At the DFT (PBE) level, HfWC₂ in R3̄m (ε_[11̄00] = +1%, uniaxial) shows a volume per atom of 11 Å^3/atom.
At the PET-OMat-S (machine-learned potential) level, CdSnP₂ in P3m1 (external pressure of 3 GPa) shows a volume per atom of 25 Å^3/atom.
According to DFT (PBEsol), K₂ZrMoO₆ in P4/mmm (external pressure of 2 GPa) has a density of states within about 0.2 eV of the Fermi energy of 0.111 states/eV per atom.
Experiment gives unstrained ZnS (4H, P63mc) a band gap of 3.85 eV. At the DFT (PBEsol) level, 4H-ZnS (+3% shear deformation between [112̄0] and [11̄00]) shows a calculated Eg of 2.0 eV.
At the HSE06@PBE level, K₂CdSe₂O₆ in R3̄m (constrained to the Rb₂CdSe₂O₆ lattice) shows a calculated minimum direct band gap of 5.574 eV.
According to MACE-MPA-0 (machine-learned potential), Zr₂TiNbC₂Si₂ in Pmm2 has a volume per atom of 15 Å^3/atom.
At the DFT (r2SCAN) level, SnMoS₄ in P3m1 (constrained to the SnMoSe₄ lattice) (remark: doubtful) shows a density of states within about 0.2 eV of the Fermi energy of 0.361 states/eV per atom.
According to DFT (PBEsol), Cs₂CoSiO₄ in Cmc2₁ ((001)-layered antiferromagnetic order) has a net spin moment of 0.0 μB/atom.
According to DFT (PBE), ordered Sn₀.₅Ge₀.₅O in R3̄m has a volume per atom of 15 Å^3/atom.
According to PET-MAD-S 1.6 (machine-learned potential), Au₇Ag in Pmmm (ε_[001] = +1.5%, uniaxial) has a volume per atom of 18 Å^3/atom.
According to DFT (PBEsol), cubic BaFeO3 in Pm-3m (-1% biaxial strain in the (001) plane) has a density of states within about 0.2 eV of the Fermi energy of 0.215 states/eV per atom, a spin polarization P close to the Fermi level of -17.73 %, a largest local magnetic moment (spin contribution) of 2.701 μB, a strain energy per atom of 2.147 meV per atom and an average in-plane normal stress (+ tensile, − compressive) of -3.064 GPa.
At the DFT (PBE) level, Ta₂O₅ in Pmm2 (-3% isotropic strain within the (001) plane) shows an average electron effective mass of 0.59 mₑ.
At the MEAM (force field) level, rocksalt TiN in Fm3̄m (-0.75% isotropic strain within the (001) plane) (remark: without LO-TO splitting) shows an ω_max(Γ) of 479 cm⁻¹.
At the DFT (PBEsol) level, IrPt₂Ni₅Si₈ in Pm (-2.4% isotropic strain within the (001) plane) shows a density of states within about 0.4 eV of the Fermi energy of 0.259 states/eV per atom, a strain energy per atom of 18.21 meV per atom and an average in-plane normal stress (+ tensile, − compressive) of -9.707 GPa.
At the DFT (PBEsol) level, CoCu₂In in P4/mmm shows an avg. Fermi velocity vF of 3.349 10⁵ m/s.
According to DFT (PBE), Li₂TaNbO₆ in Pmm2 has a lowest optical phonon frequency at Γ (imaginary shown as negative) of 75.65 cm⁻¹, a direction-averaged optical dielectric constant of 4.513 and a mean long-wavelength refractive index of 2.124.
According to HSE06@PBE, Tl₆PSbO₆ in Cm has a calculated Eg of 1.1 eV.
At the LAK level, Tl₆SiGeF₁₄ in Cmmm (external pressure of 3 GPa) shows an average electron effective mass of 0.49 mₑ.
According to DFT (PBEsol), Sc₂InN₃ in C2/m (C2/m atomic arrangement with 50% mixed pairs) (remark: doubtful: it includes the strain energy of another functional's geometry) has a formation energy of -1.3 eV atom⁻¹.
In experiments on Co (Fm-3m), a = 3.545 Å (fcc, bulk). At the DFT (PBE) level, fcc Co shows a mean nearest-neighbor separation of 2.488 Å, a cell parameter a of 3.519 Å and an avg. NN distance at the Co site (12 neighbors) of 2.488 Å.
According to DFT (PBE), zincblende GaBi has a density of states within about 0.2 eV of the Fermi energy of 0.121 states/eV per atom.
At the DFT (PBE) level, Hf₂TaC₃ in I4/mmm shows a density of states within about 0.2 eV of the Fermi energy of 0.216 states/eV per atom.
At the PET-OMat-S (machine-learned potential) level, TaMo₃N₄ in P3̄m1 shows a G_Hill of 204.8 GPa, a Young's modulus (Voigt–Reuss–Hill average) of 513.9 GPa, an elastic stiffness c11 of 586.9 GPa, an elastic stiffness c12 of 239.7 GPa, an elastic stiffness c13 of 194.8 GPa and an elastic stiffness c33 of 715.8 GPa.
According to RPBE, Ga₄As₃Bi in Pmm2 (+0.75% isotropic strain within the (001) plane) has a density of states within about 0.2 eV of the Fermi energy of 0.010 states/eV per atom.
At the LDA+SOC level, WVGeSi3 in P4mm (remark: doubtful: it includes the strain energy of another functional's geometry) shows a formation energy of -0.4 eV atom⁻¹.
According to DFT-LDA, TlBiO3 in Pm-3m has a volume per atom of 15 Å^3/atom.
As measured, PbHfO3 (Pbam) has a volume of 14.10 Å³/atom (100 K, diffraction). At the AM05 level, cubic perovskite PbHfO₃ shows a volume per atom of 14 Å^3/atom.
According to DFT-LDA, Si₂CGe in P3m1 has a density of states within about 0.2 eV of the Fermi energy of 0.226 states/eV per atom and an avg. Fermi velocity vF of 5.408 10⁵ m/s.
At the DFT (PBE) level, CoSi₂ in P4/mmm shows a density of states within about 0.2 eV of the Fermi energy of 0.550 states/eV per atom and a largest local magnetic moment (spin contribution) of 0.179 μB.
At the DFT (PBE) level, Ba₂HfPbO₆ in P4/mmm (remark: doubtful: the gap is so narrow that the bands may be crossed or inverted) shows a calculated Eg of 0.1 eV.
At the DFT (PBEsol) level, ordered Sn₀.₃₇₅Ge₀.₃₇₅Si₀.₂₅ in P3m1 (-0.5% isotropic strain within the (112̄0) plane) shows a density of states within about 0.2 eV of the Fermi energy of 0.078 states/eV per atom, a strain energy per atom of 0.576 meV per atom and an average in-plane normal stress (+ tensile, − compressive) of -0.622 GPa.
Experiment gives ZrC (Fm-3m) a shear modulus of 172 GPa (single crystal, 298 K), a Young's modulus of 407 GPa (cubic, polycrystal, 293 K), a C11 of 470 GPa (rock salt (B1)) and a C12 of 98.7 GPa (cubic, single crystal, 298 K). According to DFT (PBEsol), rock-salt ZrC in Fm-3m has a density of states within about 0.2 eV of the Fermi energy of 0.153 states/eV per atom, an avg. Fermi velocity vF of 5.634 10⁵ m/s, a G_Hill of 171.9 GPa, a Young's modulus (Voigt–Reuss–Hill average) of 415.2 GPa, an elastic stiffness c11 of 499.4 GPa and an elastic stiffness c12 of 105.1 GPa.